First-principles data

crystal & symmetry & case & experimental value & theory & remark & result \\
\hline
SnSb & P$\bar{6}$m2, #187 & - & - & DFT-LDA & - & density of states N(E) averaged over approximately E$_{F}$ ± 0.4 eV 0.544 states/eV per atom \\
HfBaSi3O9 & P-6c2, no. 188 & -0.8% biaxial strain in the (0001) plane & unstrained HfBaSi3O9 (P-6c2): volume = 14.20 Å³/atom (diffraction) & DFT (PBEsol) & - & mean atomic volume 14.0 Å3/atom \\
AuAl & R-3m & - & - & PET-OMAD-S (machine-learned potential) & - & structural energy difference relative to the P21/m form 108.7 meV/atom \\
PtO & P4$_{2}$/mmc, #131 & - & highest zone-centre phonon = 657 cm⁻¹ (B1g, highest of Raman-active modes only, Raman scattering) & AM05 & without LO-TO splitting & highest-frequency Γ mode without LO–TO splitting 636 1/cm \\
MgZn$_{3}$O$_{4}$ & Amm2, #38 & [010] axis strained uniaxially by -1% & - & DFT (PBE) & doubtful & ε$_{∞}$ (isotropic average) 4.186; orientationally averaged refractive index in the long-wavelength limit 2.046 \\
Cd$_{3}$Mg$_{3}$S$_{5}$Se & P3m1, #156 & - & - & DFT (PBEsol) & - & static relative permittivity 8.1 \\
Li$_{2}$HfO$_{3}$ & C2/c, #15 & - & Li2HfO3 (Cc): density = 6.54 g/cm³ (directly measured, not X-ray density) & DFT (PBEsol) & - & mass density 6.802 g cm⁻³; average nearest-neighbour interatomic distance 2.059 Å; a-axis length 5.324 Å; cell parameter along the b axis 8.936 Å; c-axis lattice parameter 5.322 Å; conventional unit-cell parameter β 112.0 ° \\
Mg$_{2}$CdZnSe$_{4}$ & Pm, #6 & [100] axis strained uniaxially by -1% & - & revPBE & - & mean atomic volume 27.4 Å3/atom \\
SnS2 & Fd-3m & - & SnS2 (P-3m1): smallest direct gap = 2.88 eV (optical measurement) & HSE06@PBE & - & calculated minimum vertical band gap 2.097 eV \\
BiAlPAs & P3m1 & - & - & PBE+D3(BJ) & - & density of states N(E) averaged over approximately E$_{F}$ ± 0.4 eV 0.285 states/eV per atom \\
Zn3PAs & Pmm2 & - & - & MACE-MPA-0 (machine-learned potential) & - & enthalpy of formation -0.11 eV/atom \\
Ge$_{7}$Si$_{5}$ & P3m1, #156 & - & - & SevenNet-l3i5 (machine-learned potential) & - & Voigt–Reuss–Hill shear modulus 33.76 GPa; E$_{Hill}$ 87.14 GPa; C$_{11}$ 120.3 GPa; C$_{12}$ 50.66 GPa; C$_{13}$ 40.64 GPa; C$_{33}$ 120.3 GPa \\
NaLaTi$_{2}$O$_{6}$ & Pmm2, #25 & - & - & MACE-MPA-0 (machine-learned potential) & - & enthalpy of formation -3.19 eV/atom \\
WGeSi & Cmcm, #63 & -1% (010) biaxial strain & - & LAK & - & energy relative to the unstrained structure 4.539 meV/atom; average in-plane normal stress (+ tensile, − compressive) -5.027 GPa \\
SiO$_{2}$ & Ima2, #46 & +3% [001]/[100] shear strain & - & Vashishta (force field) & - & energy relative to the unstrained structure 0.631 meV/atom; shear stress τ 0.394 GPa \\
NaAs & P212121 & at 3 GPa & - & PBE0@PBE & doubtful: the cell may not be fully relaxed & calculated minimum vertical band gap 1.865 eV \\
WMo$_{3}$Te$_{8}$ & P$\bar{6}$m2, #187 & [1$\bar{1}$00] axis strained uniaxially by +1% & - & HSE06@PBE & - & calculated VBM–CBM gap 1.07 eV \\
In$_{7}$AlN$_{7}$As & Pm, #6 & - & - & PBE+D3 & - & mean atomic volume 16.6 Å3/atom \\
ZnIn$_{5}$ & R32, #155 & +1% (0001) biaxial strain & - & optB88-vdW & - & density of states N(E) averaged over approximately E$_{F}$ ± 0.2 eV 0.475 states/eV per atom; average in-plane normal stress (+ tensile, − compressive) 0.542 GPa \\
Sr$_{2}$HfTiO$_{6}$ & I4/m, #87 & - & - & SevenNet-0 (machine-learned potential) & - & lowest zone-center optical phonon frequency (negative if imaginary) -52.20 1/cm \\
CuP$_{2}$SbSe$_{6}$ & P$\bar{3}$1c, #163 & (11$\bar{2}$0) plane strained biaxially by +1.6%, remaining dimensions unchanged & - & PBE+D3(BJ) & - & average nearest-neighbour interatomic distance 2.301 Å; d$_{min}$(Se–first shell) 2.192 Å; first-shell Se bond distance (max.) 2.240 Å \\
In$_{3}$AlN$_{2}$Sb$_{2}$ & Cmm2, #35 & pressurized to 1 GPa & - & r2SCAN meta-GGA & - & first-shell N bond distance (max.) 1.851 Å; relative volume variation -1.321 % \\
Cd$_{3}$HgSe$_{2}$Te$_{2}$ & Pmm2, #25 & -2% (001) biaxial strain & - & DFT-LDA & - & first-shell Te bond distance (max.) 2.766 Å; relative change in the (001) interplanar spacing 2.962 % \\
BiPSe4 & Cm & - & - & PET-OMat-S (machine-learned potential) & - & enthalpy of formation 0.00 eV/atom \\
ScGe2SbTe5 & P3m1 & - & - & DFT-LDA & - & calculated VBM–CBM gap 0.42 eV \\
HfSn2SSe5 & - & sheet, +0.5% uniaxial strain along a shortest lattice vector & - & DFT (PBE) & - & energy relative to the unstrained structure 0.189 meV/atom; σ$_{2D}$ (uniaxial, tensile positive) 0.304 N/m \\
Zr$_{3}$Si$_{3}$N$_{8}$ & R3, #146 & same cell size and shape as Ge$_{3}$Si$_{3}$N$_{8}$ & - & HSE06@PBE & - & calculated VBM–CBM gap 2.91 eV \\
GeF$_{4}$ & I4/mmm, #139 & pressurized to 2 GPa & - & HSE06@PBE & - & calculated VBM–CBM gap 6.25 eV \\
PbSi7C4Ge4 & P3m1 & - & - & DFT (PBE) & - & density of states N(E) averaged over approximately E$_{F}$ ± 0.4 eV 0.246 states/eV per atom \\
YAlO$_{3}$ & Cm, #8 & - & - & DFT (PBE) & - & electron band mass 0.41 mₑ \\
YTaBr7F & P1 & - & - & PBE+D3(BJ) & - & enthalpy of formation -1.73 eV/atom \\
MoSiC$_{2}$ & P3m1, #156 & pressurized to 8 GPa & - & PET-MAD-S 1.6 (machine-learned potential) & - & mean atomic volume 11.1 Å3/atom \\